First-principles data

With DFT-PBEsol, we obtain for β-Si3N4 (space group P63/m) (-2.4% biaxial strain in the (10-10) plane, other dimensions held) (remark: without LO-TO splitting) a maximum zone-center phonon frequency (no LO-TO splitting) of 1101 cm^-1. In the lab, unstrained Si3N4 (beta, P63/m) shows a highest zone-centre phonon of 1045 cm⁻¹ (ceramic, 300 K, micro-Raman).